Calculated properties

Within PBEsol, Bi3Sb (R3m) (+1% biaxial strain in the (0001) plane) is found to have a length of lattice vector a of 4.524 Å, a lattice parameter c of 22.77 Å, a ρ_calc of 9.243 g/cm³, a mean nearest-neighbour distance of 3.053 Å, a minimum first-shell distance around Sb of 3.027 Å and a maximum first-shell bond length around antimony of 3.383 Å.
Within PBEsol, indium monophosphide (-1% biaxial strain in the (001) plane) is found to have an E(ε) − E(0) of 1.665 meV atom⁻¹ and a mean in-plane stress σ∥ (positive = tensile) of -0.928 GPa.
NbTi2SnO8 (Imm2) was studied in PBEsol (remark: doubtful), where its near-Fermi-level density of states (DOS, window half-width ≈ 0.4 eV) equals 0.317 states/eV per atom.
A sheet of stannic selenide was studied in PBE (remark: without LO-TO splitting), where its top zone-centre optical mode equals 249 1/cm.
Bi2Se (P-3m1) (+2.4% biaxial strain in the (10-10) plane, other dimensions held) was studied in GFN1-xTB (tight binding), where its E(ε) − E(0) equals -7.073 meV atom⁻¹ and its mean in-plane stress σ∥ (positive = tensile) equals 1.275 GPa.
Within PET-OMat-S (machine-learned potential), Mn2IrCu (Pmmm) (-2.4% uniaxial strain along [100]) is found to have an average volume per atom of 12.6 Å³/atom.
Within PBE+D3, carborundum (Pmma) is found to have an average volume per atom of 10.6 Å³/atom. Experiment gives SiC (27-layer polytype, R3m) a volume of 10.34 Å³/atom (diffraction).
Within vdW-DF-cx, InAlO3 (R32) (remark: doubtful: it includes the strain energy of another functional's geometry) is found to have a formation energy of -2.34 eV per atom.
TiSi2C2Sn (P3m1) (at 2 GPa) was studied in PBEsol, where its average volume per atom equals 13.9 Å³/atom.
Within PET-MAD-S 1.6 (machine-learned potential), SnSe2O6 (Pa-3) (+1.5% uniaxial strain along [001]) is found to have an E(ε) − E(0) of 0.338 meV atom⁻¹ and a uniaxial normal stress (compression negative) of 0.457 GPa.
Within PBEsol, La5Pb3C (P6_3/mcm) is found to have a formation energy of -0.53 eV per atom.
Within PBEsol, BaPO3 (P2_1/c) is found to have an average volume per atom of 17.3 Å³/atom.